Benchmark for banalsite (Na2BaAl4Si4O16) (Iba2)

Volume: calculated: r²SCAN 13.23 Å³/atom | lab: 13.17 Å³/atom (diffraction)